First-principles data

Within GLLB-SC, Si2GeO6 in C2 (under uniaxial strain of +1.5% in the [100] direction) (remark: doubtful) is found to have a hole conductivity effective mass (directional harmonic mean) of 3.731 mₑ.
Within PBEsol, ordered Sn0.125Si0.875C in P3m1 is found to have a hole conductivity effective mass (directional harmonic mean) of 0.612 mₑ.
SnSi5C6 in Cm (-0.75% uniaxial strain along [001]) was studied in SevenNet-l3i5 (machine-learned potential), where its strain-induced change in total energy equals 0.771 meV per atom and its tension-positive uniaxial stress equals -2.929 GPa.
WSSe in P-3m1 (under uniaxial strain of -1% in the [11-20] direction) was studied in GFN1-xTB (tight binding) (remark: doubtful), where its CBM effective mass equals 0.67 mₑ.
Within PBEsol, ZnN2H4Se in P21 (remark: without LO-TO splitting) is found to have a maximum zone-center phonon frequency (no LO-TO splitting) of 3313 1/cm.
ordered Zr0.5Hf0.5Si in Pmmm was studied in PBE, where its near-Fermi-level density of states (DOS, window half-width ≈ 0.2 eV) equals 0.443 states/eV per atom and its avg. Fermi velocity vF equals 4.424 10⁵ m/s.
NaZnHCl2 in Pmmm was studied in PET-OMat-S (machine-learned potential) (remark: without LO-TO splitting), where its maximum zone-center phonon frequency (no LO-TO splitting) equals 1471 1/cm.
Within PBE, NaLiSc2Te4 in P4/mmm is found to have an elastic stiffness coefficient c44 of 19.66 GPa, a Poisson's ratio νH in the Hill approximation of 0.267, a vL (polycrystal) of 4.019 km/s, a speed of sound (shear waves, polycrystal) of 2.268 km/s and a ΘD (elastic) of 251.6 K.
HfZr3Cr2N6 in P-3m1 was studied in PBEsol, where its D_calc equals 8.062 g/cm3, its nearest-neighbor distance averaged over all atoms equals 2.189 Å, its lattice constant a equals 3.065 Å, its unit-cell parameter c equals 16.21 Å and its average Cr-site bond length (6 nearest neighbors) equals 2.123 Å.
Within PBEsol+SOC, Ta2W in Fmmm (+1.5% uniaxial strain along [100]) is found to have a near-Fermi-level density of states (DOS, window half-width ≈ 0.2 eV) of 0.922 states/eV per atom and an avg. Fermi velocity vF of 5.477 10⁵ m/s.
CuCrO2 in C2/m (biaxially strained by +1% in the (001) plane) was studied in CHGNet 0.3.0 (machine-learned potential) (remark: doubtful), where its strain-induced change in total energy equals 0.962 meV per atom and its average of the two in-plane principal stresses (tension taken as positive) equals 1.305 GPa.
PdNi3Ge2Si2 in Pm (biaxially strained by -1.5% in the (010) plane) was studied in LDA, where its near-Fermi-level density of states (DOS, window half-width ≈ 0.2 eV) equals 0.287 states/eV per atom.
Within PBE+D4, In4P2AsSb in P-4m2 (at 2 GPa) is found to have a lowest optical phonon frequency at Γ (imaginary shown as negative) of 45.24 1/cm.
trigonal Se (uniaxially strained by -2.25% along [11-20], zero transverse strain) was studied in PBE+D3(BJ) (remark: without LO-TO splitting), where its maximum zone-center phonon frequency (no LO-TO splitting) equals 204 1/cm. When unstrained Se (trigonal, P3121) is measured, the highest zone-centre phonon is 233 cm⁻¹ (vibrational spectroscopy).
Within PET-OMat-S (machine-learned potential), S in P3_221 is found to have a lowest optical phonon frequency at Γ (imaginary shown as negative) of 27.71 1/cm.
TaSiC2 in P3m1 was studied in PET-MAD-S 1.6 (machine-learned potential), where its volume per atom equals 12.3 Å³ per atom.
fergusonite YNbO4 (under uniaxial strain of +2.25% in the [001] direction) was studied in PBEsol, where its hole conductivity effective mass (directional harmonic mean) equals 1.716 mₑ, its strain-induced change in total energy equals 4.067 meV per atom and its tension-positive uniaxial stress equals 4.605 GPa.
Rb2Fe4Zn2O7 in P4_2/mnm was studied in PBE+U, where its formation energy equals -1.53 eV per atom.
Within PBE+U, EuIn2As2 in P6_3/mmc is found to have a formation energy of -0.62 eV per atom.
pyrite CoS2 (NM calculation) was studied in LDA (remark: doubtful: it includes the strain energy of another functional's geometry), where its energy relative to the ferromagnetically initialized state equals -24.50 meV per Co atom.
Within MACE-MPA-0 (machine-learned potential), WIr3O8 in Cmmm is found to have a compression modulus of 248 GPa.
Within PBEsol, Li2BiNbO6 in R-3 is found to have a hole conductivity effective mass (directional harmonic mean) of 2.170 mₑ.
ZrGe2SiO8 in C2 (biaxially strained by -1.5% in the (001) plane) was studied in SevenNet-l3i5 (machine-learned potential), where its volume per atom equals 18.0 Å³ per atom.
Within PBE, ZrSiO4 in Imm2 is found to have a D_calc of 2.087 g/cm3, a nearest-neighbor distance averaged over all atoms of 1.714 Å, a lattice constant a of 5.902 Å, a cell parameter along the b axis of 10.04 Å, a unit-cell parameter c of 9.845 Å and an average Zr-site bond length (4 nearest neighbors) of 1.959 Å. Experiment gives ZrSiO4 (phase not stated) a density of 4.68 g/cm³.
Within RPBE, monoclinic KO3Cl in P2_1/m (under +2.25% shear between [100] and [010]) is found to have a lowest optical phonon frequency at Γ (imaginary shown as negative) of 33.72 1/cm, a mean electronic dielectric constant ε∞ of 2.041 and a zero-frequency electronic refractive index (directional average) of 1.429. Experimentally, unstrained KO3Cl (monoclinic, P21/m) has a refractive index of 1.409 (at 589 nm, lower of two listed indices).
CaPbTi2O6 in P4mm was studied in HSE06, where its calculated Eg equals 2.75 eV.
Within BLYP, CaMgOS in Pm (Pm order with 67% unlike pairs) (remark: doubtful: the cells may differ in a second way, such as a distortion that only some of them made, so their differences needn't come from the stated change) is found to have a volume per atom of 18.6 Å³ per atom.
Ag2Cu3 in R-3m (under +1.12% shear between [1-100] and [0001]) was studied in EAM (force field), where its strain-induced change in total energy equals 0.176 meV per atom and its stress in shear equals 0.347 GPa.
Within PBEsol, rhombohedral GeTe (biaxially strained by -1.5% in the (0001) plane) is found to have a lowest optical phonon frequency at Γ (imaginary shown as negative) of 91.60 1/cm.
An isolated sheet of Sb2Te3 (biaxially strained in plane by +3%) was studied in r2SCAN+D3(BJ), where its ionization potential (IP) equals 5.22 eV.
Within optB88-vdW, SnGeSi2O8 in Imm2 (+0.5% uniaxial strain along [010]) is found to have a hole conductivity effective mass (directional harmonic mean) of 1.484 mₑ, a strain-induced change in total energy of 0.278 meV per atom and a tension-positive uniaxial stress of 1.842 GPa.
Within HSE06@PBE, rhombohedral YOF in R-3m (C2/m symmetry prior to optimization) is found to have a calculated Eg of 6.79 eV. In the lab, it shows a band gap of 7.2 eV (powder).